Calculated properties

When an O atom occupying a H lattice site (site 1 of 3) in FrRb$_4$H$_5$ (francium rubidium hydride) (#71) (1 in 15) is calculated with DD-RSH-CAM (remark: doubtful), the computed max. energy gap near E$_F$ is 4.869 eV.
We ran DFT-LDA on In substituting for Ga (site 1 of 3) in Ga3Al4P6As (Cm) (1 in 9) and found that its computed max. energy gap near E$_F$ is 1.408 eV and its computed ε(lowest unoccupied) − ε(highest occupied) is 1.408 eV.
We ran r2SCAN meta-GGA on a N atom occupying a C lattice site (site 6 of 7) in Ti$_2$Si$_5$C$_7$ (#160) (14.3% N) (remark: doubtful: the run may have ended in a false, metastable or unconverged electronic or spin state) and found that its computed max. energy gap near E$_F$ is 0.574 eV.
When the neutral Ag vacancy in KAgSe (potassium silver selenide) (#129) (24-atom cell) is calculated with DFT-LDA, the computed max. energy gap near E$_F$ is 0.526 eV and the computed ε(lowest unoccupied) − ε(highest occupied) is 0.000 eV.
We ran r2SCAN meta-GGA on UCu$_2$P$_2$O$_{10}$ (#12) (remark: doubtful) and found that its computed max. energy gap near E$_F$ is 1.499 eV.
We ran DFT (PBEsol) on a Sn atom occupying a vanadium lattice site in Sr$_3$V$_2$O$_8$ (strontium vanadium oxide) (#166) (12.5% Sn) and found that its computed max. energy gap near E$_F$ is 3.470 eV. In the lab, undoped Sr3V2O8 (R-3m) shows a band gap of 3.45 eV (powder, 295 K, UV-visible diffuse reflectance).
We ran DD-r²SCANH on Se substituting for Br in CsO3Br (R3m) (1 in 9) (remark: doubtful) and found that its computed max. energy gap near E$_F$ is 4.777 eV.
When Ag$_2$HgSiS$_4$ (#121) is calculated with HSE06 hybrid DFT, the computed max. energy gap near E$_F$ is 1.558 eV and the computed ε(lowest unoccupied) − ε(highest occupied) is 1.558 eV.
We ran HSE06 hybrid DFT on GaAl$_3$B$_4$CN$_7$ (#1) (close pair) (remark: doubtful: the cells may differ in a second way, such as a distortion that only some of them made, so their differences needn't come from the stated change) and found that its computed max. energy gap near E$_F$ is 3.814 eV and its computed ε(lowest unoccupied) − ε(highest occupied) is 3.814 eV.
When a neutral In-on-As antisite defect (site 7 of 7) in In$_2$Al$_5$As$_7$ (indium aluminum arsenide) (#8) (42-atom cell) is calculated with B3PW91 (remark: doubtful), the computed max. energy gap near E$_F$ is 0.881 eV.
When a H atom occupying an O lattice site (next to 2 Ca and 4 Sr) in ordered Sr$_{0.75}$Ca$_{0.25}$O (#221) (1 in 16) is calculated with r²SCAN+D3(BJ)-ATM, the computed max. energy gap near E$_F$ is 3.790 eV and the computed ε(lowest unoccupied) − ε(highest occupied) is 0.000 eV.
We ran SOGGA on Na substituting for Mg in MgSc2MnO6 (R-3) (1 in 4) and found that its computed max. energy gap near E$_F$ is 1.460 eV and its computed ε(lowest unoccupied) − ε(highest occupied) is 0.000 eV.
When a Br atom occupying a vanadium lattice site (site 2 of 3) in Ba$_2$V$_3$O$_9$ (barium vanadium oxide) (#4) (1 in 6) is calculated with HSE06 hybrid DFT, the computed max. energy gap near E$_F$ is 3.126 eV, the computed ε(lowest unoccupied) − ε(highest occupied) is 3.126 eV, the net μ$_{spin}$ per cell is 2 μB and the largest atomic spin magnetic moment is 0.821 μB.
When Ga$_4$Al$_3$P$_3$As$_4$ (#44) is calculated with HSE06 hybrid DFT, the computed max. energy gap near E$_F$ is 2.012 eV and the computed ε(lowest unoccupied) − ε(highest occupied) is 2.012 eV.
When P substituting for S (site 2 of 4) in Bi5SbS4Te5 (P3m1) (8.33% P) is calculated with HSE06+D3(BJ), the computed max. energy gap near E$_F$ is 0.567 eV and the computed ε(lowest unoccupied) − ε(highest occupied) is 0.000 eV.
When Ir substituting for Sc in 2H-ScCuO2 (P63/mmc) (1 in 8) is calculated with DD-RSH-CAM, the computed max. energy gap near E$_F$ is 4.430 eV and the computed ε(lowest unoccupied) − ε(highest occupied) is 4.430 eV. In the lab, undoped ScCuO2 (phase not stated) shows an optical gap of 3.3 eV.
When CsLaIn2Br6 (R3) is calculated with HSE06 hybrid DFT, the computed max. energy gap near E$_F$ is 3.612 eV and the computed ε(lowest unoccupied) − ε(highest occupied) is 3.612 eV.
When a neutral Ga vacancy (site 1 of 5) in Ga7AlP8 (Pm) (32-atom cell) is calculated with r2SCAN meta-GGA (remark: doubtful: the moment doesn't fit the electron count, so bands are partly filled on this k-mesh), the computed max. energy gap near E$_F$ is 1.336 eV and the computed ε(lowest unoccupied) − ε(highest occupied) is 0.000 eV.
We ran r2SCAN meta-GGA on Na substituting for Ca in a sheet of CaS2O6 (1 in 4) (remark: doubtful) and found that its computed max. energy gap near E$_F$ is 6.097 eV.
We ran WC on Cl substituting for F (site 1 of 2) in AgBF4 (Cmcm) (1 in 24) and found that its computed max. energy gap near E$_F$ is 3.029 eV and its computed ε(lowest unoccupied) − ε(highest occupied) is 3.029 eV.
When In$_7$P$_4$As$_3$ (#1) is calculated with HSE06 hybrid DFT, the computed max. energy gap near E$_F$ is 0.910 eV and the computed ε(lowest unoccupied) − ε(highest occupied) is 0.910 eV.
We ran rev-vdW-DF2 on Cl substituting for Se (site 1 of 2) in Mo2SSe2Te (P3m1) (12.5% Cl) and found that its computed max. energy gap near E$_F$ is 0.377 eV and its computed ε(lowest unoccupied) − ε(highest occupied) is 0.000 eV.
We ran LAK on WMo3Se2Te6 (Cm) and found that its computed max. energy gap near E$_F$ is 0.728 eV and its computed ε(lowest unoccupied) − ε(highest occupied) is 0.728 eV.
We ran WC on ordered ZnS$_{0.25}$Se$_{0.75}$ (#38) and found that its computed max. energy gap near E$_F$ is 1.444 eV and its computed ε(lowest unoccupied) − ε(highest occupied) is 1.444 eV.